First-principles data

With DFT (r2SCAN), we obtain for CsTlCu2BrCl3 in P1 an avg. NN distance (Br) of 2.251 Å.

With DFT (r2SCAN), we obtain for Ga6P3As2Sb in P-4m2 a directionally averaged hole effective mass (harmonic mean) of 0.177 mₑ.

With DFT (r2SCAN), we obtain for La2Co2PbSi in P4mm a formation energy from the elements of -0.4 eV atom⁻¹.

Calculations on Co$_2$AlSi$_2$ in P$\bar{3}$m1 (+3% equibiaxial strain in (0001), other strain components zero) with hybrid DFT (HSE06) yield a lowest optical phonon frequency at Γ (imaginary shown as negative) of 192.7 1/cm.

Calculations on LaCuS2 in P3m1 (at 3 GPa) with DFT (r2SCAN) yield a relative volume change of -3.975 %.

Calculations on OsB in P-6m2 with DFT (r2SCAN) yield an atomic volume of 10 Å³ per atom.

With hybrid DFT (HSE06), we obtain for rutile GeO$_2$ in P4$_2$/mnm a calculated VBM–CBM gap of 3.7 eV. As measured, it has a band gap of 4.68 eV (rutile, 10 K, optical absorption).

With rigid-ion Morse (force field), we obtain for MgO (uniaxial strain ∥ [110]: +1.6%) a strain-induced change in total energy of 1.873 meV/atom and a tension-positive uniaxial stress of 3.892 GPa.

With MACE-MPA-0 (machine-learned potential), we obtain for Sc$_2$GaAl$_3$ in R$\bar{3}$m an elastic stiffness coefficient c$_{44}$ of 66.96 GPa, a polycrystalline Poisson's ratio ν (Hill average) of 0.224, a longitudinal sound velocity v$_l$ (polycrystalline) of 7.077 km/s, a polycrystalline transverse sound velocity of 4.223 km/s and a Debye temperature (elastic) of 530.7 K.

Calculations on Ga$_4$As$_3$Sb in P$\bar{4}$m2 with DFT-PBEsol yield a formation energy from the elements of -0.2 eV atom⁻¹.

Calculations on NiGe$_2$ in Fm$\bar{3}$m with optPBE-vdW (remark: doubtful) yield a DOS near E$_F$ (about ±0.4 eV) of 0.389 states/eV per atom.

Calculations on LaLuCu$_2$O$_2$Se$_2$ in P4mm (uniaxial strain ∥ [100]: -2.4%) with PET-MAD-S 1.6 (machine-learned potential) yield an atomic volume of 17 Å³ per atom.

Calculations on AgAlS$_2$ in P3m1 with MACE-MPA-0+D3(BJ) (machine-learned potential) yield an atomic volume of 18 Å³ per atom. In experiments on it, the volume is 18.14 Å³/atom (diffraction).

With AM05, we obtain for VPdS$_2$ in R$\bar{3}$m a DOS near E$_F$ (about ±0.2 eV) of 0.329 states/eV per atom, a Fermi velocity averaged over the Fermi surface of 4.352 10⁵ m/s, a free-carrier plasma energy averaged over all directions of 3.281 eV, an in-plane Drude plasma frequency of 3.861 eV, a Drude plasma frequency for light polarized along c of 1.576 eV and a directionally averaged resistivity–mean free path product of 23.61 10⁻¹⁶ Ω m².

Calculations on TiRhAs in F$\bar{4}$3m (uniaxial strain ∥ [111]: -1%) with PBEsol+SOC yield a calculated min. direct gap of 1.714 eV.

Calculations on Hf2TiSe6 in C2/m with optB88-vdW yield an atomic volume of 24 Å³ per atom.

With rVV10, we obtain for MoW$_3$S$_8$ in P$\bar{6}$m2 (remark: without LO-TO splitting) a maximum zone-center phonon frequency (no LO-TO splitting) of 424 1/cm.

Calculations on W$_2$Ge in P$\bar{3}$m1 with DFT-PBEsol yield a basal-plane resistivity scaling figure of merit (ρ$_{0λ}$) of 12.95 10⁻¹⁶ Ω m² and a ρλ product along [001] of 6.018 10⁻¹⁶ Ω m².

Calculations on Na$_2$ScO$_6$Cl in R$\bar{3}$ with MACE-MPA-0 (machine-learned potential) yield an atomic volume of 11 Å³ per atom.

With PET-OMAD-S (machine-learned potential), we obtain for CdGa$_2$O$_4$ in P$\bar{4}$2m an incompressibility of 95 GPa.

Calculations on Cd2Al2Se5 in P-3m1 with SevenNet-l3i5+D3(BJ) (machine-learned potential) yield a formation energy from the elements of -0.6 eV atom⁻¹.

Calculations on CdZn$_4$Se$_4$Te in Imm2 with DFT (r2SCAN) yield a directionally averaged hole effective mass (harmonic mean) of 0.562 mₑ.

Calculations on Li$_2$TiCl$_6$ in R$\bar{3}$ with rVV10 yield a directionally averaged hole effective mass (harmonic mean) of 1.116 mₑ, an arithmetic mean of the Voigt and Reuss shear moduli of 11.47 GPa, a Young's modulus (Voigt–Reuss–Hill average) of 29.09 GPa, an elastic stiffness coefficient c$_{11}$ of 52.19 GPa and an elastic stiffness coefficient c$_{12}$ of 16.79 GPa.

Calculations on PtS in P4$_2$/m ((001) plane strained biaxially by -0.75%) with GFN1-xTB (tight binding) (remark: without LO-TO splitting) yield a maximum zone-center phonon frequency (no LO-TO splitting) of 375 1/cm.